Computed values

Calculations on Pb2BiTaO6 (Amm2) (+3% biaxial strain parallel to (100)) with HSE06@PBE yield a calculated smallest direct gap of 3.088 eV.
Calculations on BaPbZrHfO6 (Pmmm) with DFT (LDA) (remark: doubtful: it includes the strain energy of another functional's geometry) yield a formation energy of -3.23 eV/atom.
Calculations on InGaAlAs3 (P3m1) (ε_[11-20] = +1.5%, uniaxial) with SevenNet-0 (machine-learned potential) yield a volume of 25.7 Å³/atom.
Calculations on Pt3PdSi4 (Pm) (-1.6% biaxial strain in the (001) plane) with DFT-PBE yield a volume of 15.0 Å³/atom.
With DFT-PBE, we obtain for Na3HF2 (C2/m) (ε_[100] = +1.6%, uniaxial) a mean electron effective mass of 1.02 m_e.
With PET-OMAD-S (machine-learned potential), we obtain for a sheet of Sn2Ge2P2IBr (-1.5% biaxial strain in its plane) an energy relative to the unstrained cell of 2.318 meV/atom and a mean in-plane stress, positive in tension of -1.167 N/m.
With DFT-r2SCAN, we obtain for β-Si3N4 (P63/m) (ε_[0001] = +0.5%, uniaxial) a volume of 10.4 Å³/atom. When unstrained Si3N4 (P63/m) is measured, the volume is 10.40 Å³/atom (295 K, diffraction).
Calculations on LiOH (P4/nmm) (+2% biaxial strain parallel to (001)) with PET-OMat-S+D3(BJ) (machine-learned potential) yield a volume of 8.5 Å³/atom. Measurements on unstrained LiOH (P4/nmm) find a volume of 9.08 Å³/atom (diffraction).
Calculations on Hf2SiN4 (I-42d) (-1.2% biaxial strain parallel to (001)) with MACE-MPA-0+D3(BJ) (machine-learned potential) yield a volume of 11.9 Å³/atom.
Calculations on ordered AlP0.5As0.5 (P3m1) with DFT-PBEsol yield a calculated smallest direct gap of 1.863 eV.
Calculations on Ba2LaCu3O7 (Pmmm) with DFT-r2SCAN yield a lattice constant a of 3.881 Å, a lattice constant b of 3.926 Å, a lattice constant c of 11.76 Å, a density of 6.638 g/cm³, a mean distance to the nearest neighbour of 2.105 Å and a shortest distance from La to its first shell of neighbours of 2.499 Å. In experiments on Ba2LaCu3O7 (Pmmm), a = 3.897, b = 3.934, c = 11.791 Å (X-ray powder diffraction, on the paper's own axes).
With SevenNet-0 (machine-learned potential), we obtain for a freestanding sheet of HfW2S3Se3 (biaxial in-plane strain ε = +1%) a lowest optical phonon at the zone centre (negative if imaginary) of 51.25 cm⁻¹.